{"compound": "PbBrI", "space_group": "P21/m", "system": "-2% biaxial strain in the (100) plane", "method": "HSE", "calculated E_g [eV]": 3.21}
{"compound": "AlAsGa5N5", "space_group": "P3m1", "method": "PET-MAD-S 1.6 (machine-learned potential)", "E_f [eV atom⁻¹]": -0.53}
{"compound": "SeSn3SrTe3", "space_group": "Amm2", "method": "r²SCAN", "lowest optical-branch frequency at the BZ center (negative for an imaginary mode) [1/cm]": -78.42}
{"compound": "AlB2-type hafnium diboride", "method": "RPA@r2SCAN", "E_f [eV atom⁻¹]": -1.03, "experimental value": "formation enthalpy = -336.2 kJ/mol (hexagonal)"}
{"compound": "GeInSb", "space_group": "R-3m", "method": "HSE03", "density of states within about 0.2 eV of the Fermi energy [states/eV per atom]": 0.121}
{"compound": "B4N3P", "space_group": "Cm", "system": "-0.5% biaxial strain in the (001) plane", "method": "GFN1-xTB (tight binding)", "E_strained − E_unstrained [meV atom⁻¹]": 0.779, "mean biaxial stress (tension positive) [GPa]": -3.410}
{"compound": "Br2ClI6Sc3", "space_group": "Cm", "method": "PET-OMat-S+D3(BJ) (machine-learned potential)", "highest zone-center phonon frequency of the computed cell [1/cm]": 419.3, "ΔE_mix vs. Cm ScBrI2 and Cm ScClI2 [meV atom⁻¹]": 0.053}
{"compound": "C4Si2VW", "space_group": "P3m1", "method": "GGA-PBEsol", "E_f [eV atom⁻¹]": 0.08}
{"compound": "Al6AsInP6", "space_group": "R3m", "method": "HSE", "ρ [g/cm³]": 2.959, "⟨d_NN⟩ [Å]": 2.385, "cell length a [Å]": 3.934, "lattice constant c [Å]": 67.54, "average distance from the In site to its 4 nearest neighbors [Å]": 2.497}
{"compound": "GeLu2MgO6", "space_group": "R3", "method": "GGA-PBEsol", "modulus of rigidity (Hill average) [GPa]": 77.74, "Young's modulus (Voigt–Reuss–Hill average) [GPa]": 195.8, "elastic stiffness constant C11 [GPa]": 298.9, "elastic stiffness constant C12 [GPa]": 138.0, "elastic stiffness constant C13 [GPa]": 69.45}
{"compound": "H4PdSr2", "space_group": "I4/mmm", "method": "GGA-PBEsol", "remark": "without LO-TO splitting", "ω_max(Γ) [1/cm]": 1765}
{"compound": "HfIr2Zn", "space_group": "P4/mmm", "method": "GGA-PBEsol", "calculated E_g [eV]": 0.00}
{"compound": "Ag3Rb3Sb2", "space_group": "R-3m", "method": "r²SCAN", "E_f [eV atom⁻¹]": -0.42}
{"compound": "SnSTe", "space_group": "P63mc", "method": "HSE", "calculated E_g [eV]": 0.00}
{"compound": "Au2CdI4", "space_group": "P-42m", "method": "DD-RSH-CAM", "calculated E_g [eV]": 2.56}
{"compound": "CCuNO", "space_group": "Cmcm", "method": "DD-r2SCANH", "calculated E_g [eV]": 3.87}
{"compound": "AlAu6Mg", "space_group": "Fm-3m", "method": "PET-OMat-S (machine-learned potential)", "polycrystalline longitudinal elastic wave velocity v_l [km/s]": 3.127, "v_t (polycrystal) [km/s]": 1.035, "elastic-constant Debye temperature T_D [K]": 135.0}
{"compound": "BaGa2O6Pb", "space_group": "R-3", "method": "GGA-PBEsol", "elastic stiffness constant C33 [GPa]": 151.3, "elastic stiffness constant C44 [GPa]": 23.99, "VRH Poisson's ratio": 0.309, "polycrystalline longitudinal elastic wave velocity v_l [km/s]": 4.986, "v_t (polycrystal) [km/s]": 2.619, "elastic-constant Debye temperature T_D [K]": 349.9}
{"compound": "Pb3O4 (lead(II,IV) oxide)", "space_group": "Pbam", "system": "+1.5% biaxial strain in the (100) plane", "method": "GGA-PBEsol", "volume per atom [Å3/atom]": 17.0, "experimental value": "unstrained Pb3O4 (P42/mbc): volume = 18.20 Å³/atom (293 K, diffraction)"}
{"compound": "galena (PbS)", "space_group": "Fm-3m", "method": "GGA-PBEsol", "volume per atom [Å3/atom]": 25.7, "experimental value": "volume = 25.86 Å³/atom (120 K, diffraction)"}
{"compound": "CoGaLa2O6", "space_group": "R-3", "system": "on the lattice of La2InGaO6", "method": "r²SCAN", "remark": "without LO-TO splitting", "ω_max(Γ) [1/cm]": 593}
{"compound": "Ag3CuIn2", "space_group": "Pm", "system": "+2.25% shear strain between [001] and [010]", "method": "r²SCAN", "remark": "without LO-TO splitting", "ω_max(Γ) [1/cm]": 174}
{"compound": "InLaSe2", "space_group": "Pmn21", "method": "GGA-PBEsol", "static dielectric constant": 28.0}
{"compound": "Li2GeF6 (lithium hexafluorogermanate)", "space_group": "P-31m", "method": "r2SCAN+rVV10", "volume per atom [Å3/atom]": 9.5, "experimental value": "Li2GeF6 (P321): volume = 10.48 Å³/atom (diffraction)"}